First-principles data

Formula	Space group	System	Functional	Remark	Calculated band gap Eg [eV]	experimental value
Sr2IrSi	R3m	-	r2SCAN+rVV10	-	0.00	-
orthorhombic AlZnAsSe	#25	-	G0W0 with spin-orbit coupling	-	2.27	-
rhombohedral InBi3S6	#160	-	DFT-HSE06	-	1.64	-
BaBeSiO4	P63	no spin	DFT-r2SCAN	-	5.36	-
Ca48TiGe7O64	Fm-3m	-	DFT-HSE06	-	4.52	-
inverse spinel Zn2SnO4	Imma	-	DD-r2SCANH with spin-orbit coupling	-	3.86	-
orthorhombic HfCuTlS3	#63	-	DFT-HSE06	-	1.74	-
orthorhombic TaBa3As3O	#62	-	DFT-HSE06	-	1.64	-
monoclinic Mo2ScO6	#14	-	DFT-HSE06	-	0.00	-
tetragonal Bi3Ba5O	#140	-	r2SCAN+rVV10	-	0.36	-
monoclinic IrPtCa2O6	#12	-	DFT-r2SCAN	-	0.28	-
hexagonal RbMgF3	P63/mmc	-	DFT-r2SCAN	-	8.02	-
rhombohedral BiHgAs	#160	spin polarisation off	r2SCAN+rVV10	-	0.00	-
TiV2O7	Pa-3	-	DFT-HSE06	-	3.43	-
δ-molybdenum mononitride	#186	-	DFT-r2SCAN	-	0.00	band gap = 0 eV (a metal, no gap)
tetragonal SnZnTl2S4	#121	-	DFT-HSE06	-	1.27	-
CdIn4Sb4S	R3m	-	r2SCAN+rVV10	without spin-orbit coupling	0.00	-
orthorhombic NbAgRb2S4	#70	-	DD-RSH-CAM with spin-orbit coupling	-	4.31	-
rhombohedral magnesium hafnate	#161	-	DFT-HSE06	-	6.96	-
Y2Te4O11	C2/c	-	an optimally tuned hybrid with spin-orbit coupling	-	5.19	-
orthorhombic Co5Si	#59	-	DFT-r2SCAN	-	0.00	-
rhombohedral arsenic telluride	-	-	DFT-HSE06	-	0.55	As2Te3 (C2/m): band gap = 1.0 eV (298 K)
ZrNiH3	Cmcm	-	DFT-r2SCAN	-	0.00	-
orthorhombic Ga2PbTe2Se2	#66	-	HSEsol	-	1.76	-